monoclinic GdMgBC₂ [#12] / r2SCAN / formation enthalpy: -0.3 eV atom⁻¹
tetragonal LiIn₂SbTe₂ [#119] / r2SCAN / formation enthalpy: -0.6 eV atom⁻¹
CaFeF6 [C2] / r²SCAN+U / formation enthalpy: -2.9 eV atom⁻¹
rhombohedral TlBiSe₂ [#166] / r2SCAN / formation enthalpy: -0.5 eV atom⁻¹
tetragonal Cs₂LiLaBi₂ [#115] / r2SCAN / formation enthalpy: -0.8 eV atom⁻¹
rhombohedral Lu₂Ni₃Cu₁₄ [#166] / r2SCAN / formation enthalpy: -0.1 eV atom⁻¹
hexagonal Lu₂PdP₂ [#194] / r2SCAN / formation enthalpy: -1.5 eV atom⁻¹
triclinic CsSbP₂O₇ [#1] / r2SCAN / formation enthalpy: -2.2 eV atom⁻¹
monoclinic YAcNb₂O₈ [#5] / r2SCAN / formation enthalpy: -3.4 eV atom⁻¹
CaEuGd2O5 [Cmcm] / PBE / formation enthalpy: -3.2 eV atom⁻¹
orthorhombic SnSe [#62] / optB86b-vdW / formation enthalpy: -0.5 eV atom⁻¹ [observed: formation enthalpy -89.96 kJ/mol]
triclinic Sr₂Ga₂B₂O₅(BO₃)₂ [#2] / r2SCAN / formation enthalpy: -2.7 eV atom⁻¹